Experiment gives unstrained NbIr (L1_0, P4/mmm) a density of 15.2 g/cm³. Experiment gives unstrained NbIr (P4/mmm) a = 2.848, c = 3.863 Å (diffraction). When NbIr [P4/mmm] (-1.6% biaxial strain in the (110) plane) is calculated with r²SCAN, the lattice constant a is 2.870 Å, the lattice constant c is 3.809 Å, the density is 15.10 g/cm³, the mean distance to the nearest neighbour is 2.755 Å, the shortest distance from Nb to its first shell of neighbours is 2.755 Å and the longest distance from Nb to its first shell of neighbours is 2.870 Å.

When In2GaBAs4 [Pmm2] is calculated with r²SCAN, the lattice constant a is 3.965 Å, the lattice constant b is 7.949 Å, the lattice constant c is 5.813 Å, the density is 5.527 g/cm³ and the mean distance to the nearest neighbour is 2.333 Å.

When NiPdAg2O4 [P2/m, no. 10] is calculated with r²SCAN, the lattice constant a is 6.122 Å, the lattice constant b is 2.875 Å, the lattice constant c is 6.306 Å, the density is 7.366 g/cm³, the mean distance to the nearest neighbour is 1.981 Å and the β of the conventional cell is 115.3 °.

Experimentally, LaCo2P2 (I4/mmm) at ambient pressure has a = 3.815, c = 11.04 Å. We ran r²SCAN on ThCr2Si2-type LaCo2P2 (at p = 4 GPa) and found that its lattice constant a is 3.781 Å, its lattice constant c is 10.80 Å, its density is 6.854 g/cm³, its mean distance to the nearest neighbour is 2.374 Å, its shortest distance from P to its first shell of neighbours is 2.189 Å and its longest distance from P to its first shell of neighbours is 2.189 Å.

When NbCoP [P-62m] is calculated with r²SCAN, the lattice constant a is 6.032 Å, the lattice constant c is 3.632 Å, the density is 7.959 g/cm³ and the mean distance to the nearest neighbour is 2.346 Å.

Measurements on unstrained CoAl (B2, Pm-3m) find a = 2.863 Å. Measurements on unstrained CoAl (cubic, Pm-3m) find a density of 6.04 g/cm³ (theoretical density). We ran r²SCAN on CsCl-type cobalt aluminide (biaxially strained by +3% in the (111) plane) and found that its lattice constant a is 2.870 Å, its density is 6.043 g/cm³, its mean distance to the nearest neighbour is 2.418 Å, its shortest distance from Co to its first shell of neighbours is 2.418 Å, its longest distance from Co to its first shell of neighbours is 2.507 Å and its strain normal to the (111) plane is -1.117 %.

As measured, LiCl (cubic, Fm-3m) has a density of 2.07 g/cm³ (298 K). We ran HSE on lithium chloride [F-43m, no. 216] and found that its lattice constant a is 5.481 Å, its density is 1.710 g/cm³ and its mean distance to the nearest neighbour is 2.373 Å.

Measurements on BaCu3O4 (Cmmm) find a = 5.54, b = 10.97, c = 3.94 Å (diffraction, on the paper's own axes). We ran r²SCAN on BaCu3O4 [Cmmm, no. 65] (biaxially strained by +3% in the (010) plane) and found that its lattice constant a is 5.674 Å, its lattice constant b is 10.82 Å, its lattice constant c is 4.072 Å, its density is 5.209 g/cm³, its mean distance to the nearest neighbour is 2.047 Å and its shortest distance from Ba to its first shell of neighbours is 2.866 Å.

When MgCd3Hg2Te6 [P3m1, no. 156] (uniaxial [1-100] strain of +3.6%) is calculated with r²SCAN, the lattice constant a is 4.736 Å, the lattice constant c is 22.54 Å, the density is 5.951 g/cm³, the mean distance to the nearest neighbour is 2.838 Å, the shortest distance from Hg to its first shell of neighbours is 2.848 Å and the longest distance from Hg to its first shell of neighbours is 2.875 Å.

We ran r²SCAN on Ga2Al3N5 [Imm2, no. 44] (at p = 15 GPa) and found that its lattice constant a is 3.063 Å, its lattice constant b is 15.32 Å, its lattice constant c is 4.321 Å, its density is 4.757 g/cm³, its mean distance to the nearest neighbour is 1.859 Å and its shortest distance from N to its first shell of neighbours is 1.845 Å.

When In2Ga2AlN5 [R3m, no. 160] is calculated with r²SCAN, the lattice constant a is 3.297 Å, the lattice constant c is 40.83 Å, the density is 6.040 g/cm³ and the mean distance to the nearest neighbour is 1.959 Å.

We ran r²SCAN on In6GaAs3Sb4 [Cm, no. 8] and found that its lattice constant a is 19.40 Å, its lattice constant b is 4.461 Å, its lattice constant c is 10.89 Å, its density is 5.579 g/cm³, its mean distance to the nearest neighbour is 2.674 Å and its β of the conventional cell is 111.8 °.

When LiPd2Cu9 [P-3m1, no. 164] is calculated with r²SCAN, the lattice constant a is 5.161 Å, the lattice constant c is 6.334 Å, the density is 8.997 g/cm³ and the mean distance to the nearest neighbour is 2.566 Å.

When InAl2NAs2 [P3m1, no. 156] (biaxially strained by -1.5% in the (0001) plane) is calculated with r²SCAN, the lattice constant a is 3.801 Å, the lattice constant c is 9.441 Å, the density is 4.676 g/cm³, the mean distance to the nearest neighbour is 2.196 Å, the shortest distance from In to its first shell of neighbours is 2.287 Å and the longest distance from In to its first shell of neighbours is 2.287 Å.

In experiments on SnSb (Fm-3m), a = 6.13 Å (NaCl type) and the density is 6.94 g/cm³ (B1). We ran r²SCAN on rock-salt tin antimonide and found that its lattice constant a is 6.134 Å, its density is 6.920 g/cm³, its mean distance to the nearest neighbour is 3.067 Å and its mean distance from Sn to its 6 nearest neighbours is 3.067 Å.

As measured, K2ThCu2S4 (C2/m) has a = 14.522, b = 4.026, c = 7.566 Å (on the paper's own axes). When K2ThCu2S4 [C2/m, no. 12] (at p = 6 GPa) is calculated with HSE, the lattice constant a is 14.12 Å, the lattice constant b is 3.910 Å, the lattice constant c is 7.251 Å, the density is 4.992 g/cm³, the mean distance to the nearest neighbour is 2.551 Å and the shortest distance from S to its first shell of neighbours is 2.336 Å.